Simulation summary

DFT (r2SCAN) gives orthorhombic TiTaC2 (Pmmn) (+0.8% uniaxial deformation along [100]) a N(E) within ~0.2 eV of EF of 0.285 states/eV per atom, a strain energy of 1.156 meV per atom and a tension-positive uniaxial stress of 4.247 GPa.
DFT (PBEsol) gives a 2D sheet of vanadium(III) oxide chloride (VOCl) a N(E) within ~0.2 eV of EF of 0.788 states/eV per atom, a spin polarisation of the electronic states near the Fermi level of 99.93 % and a largest local magnetic moment (spin contribution) of 1.466 μ_B.
rev-vdW-DF2 predicts that tetragonal BaZnVO4 (I4mm) has a N(E) within ~0.2 eV of EF of 0.390 states/eV per atom.
DFT (LDA) predicts that monoclinic VCrH (Cm) (+4.5% (001) biaxial strain) has a N(E) within ~0.2 eV of EF of 0.663 states/eV per atom and a Fermi-surface average of vF of 2.887 10⁵ m/s.
DFT (PBEsol) gives monoclinic Zr2NbWC4 (C2/m) (-2.4% uniaxial deformation along [100]) a N(E) within ~0.2 eV of EF of 0.349 states/eV per atom, a strain energy of 9.385 meV per atom and a tension-positive uniaxial stress of -10.57 GPa.
DFT (PBE) gives orthorhombic TiNbGe2 (Cmmm) (at a pressure of 5 GPa) a N(E) within ~0.2 eV of EF of 0.527 states/eV per atom and a Fermi-surface average of vF of 4.202 10⁵ m/s.
WC predicts that monoclinic ordered In0.5Ga1.5NAs (Pm) (+1% uniaxial deformation along [010]) has a N(E) within ~0.2 eV of EF of 0.123 states/eV per atom, a strain energy of 0.570 meV per atom and a tension-positive uniaxial stress of 0.947 GPa.
DFT (PBE) gives trigonal VMoO2 (P-3m1) (remark: doubtful) a N(E) within ~0.2 eV of EF of 0.582 states/eV per atom and a Fermi-surface average of vF of 5.605 10⁵ m/s.
AM05 predicts that orthorhombic In2Al2PBi3 (Pmm2) (in the In2Al2PSb3 lattice) (remark: doubtful) has a N(E) within ~0.2 eV of EF of 0.020 states/eV per atom.
DFT (LDA) gives rhombohedral ordered Si2.5Sn0.5C2 (R3m) a N(E) within ~0.2 eV of EF of 0.202 states/eV per atom.
DFT (PBEsol) predicts that beta-FeB (Pnma) has a N(E) within ~0.2 eV of EF of 0.800 states/eV per atom, a spin polarisation of the electronic states near the Fermi level of -72.15 % and a largest local magnetic moment (spin contribution) of 1.246 μ_B. Experiment gives it an ordered moment of 1.1 μB (for Fe, 4 K, magnetisation).
SCAN gives tetragonal ordered Ta0.5Nb0.5N (P4/mmm) (remark: doubtful) a N(E) within ~0.2 eV of EF of 0.427 states/eV per atom.
DFT (LDA) gives ZrMoN2 (P-3m1) (at 2.5 GPa) (remark: doubtful) a N(E) within ~0.2 eV of EF of 0.309 states/eV per atom.
r2SCAN+SOC gives a sheet of TiSTe (+3% uniaxial strain along a shortest lattice vector) (remark: doubtful) a N(E) within ~0.2 eV of EF of 0.239 states/eV per atom.
DFT (r2SCAN) gives δ-AuSn (P63/mmc) (-2% uniaxial deformation along [11-20]) a N(E) within ~0.2 eV of EF of 0.312 states/eV per atom, a Fermi-surface average of vF of 11.82 10⁵ m/s and a tension-positive uniaxial stress of -0.616 GPa.
DFT (PBE) gives hexagonal ZrNbN2 (P-6m2) (+3.6% axial strain along [11-20] at fixed cross-section) a N(E) within ~0.2 eV of EF of 0.444 states/eV per atom, a Fermi-surface average of vF of 4.013 10⁵ m/s, a strain energy of 21.27 meV per atom and a tension-positive uniaxial stress of 16.18 GPa.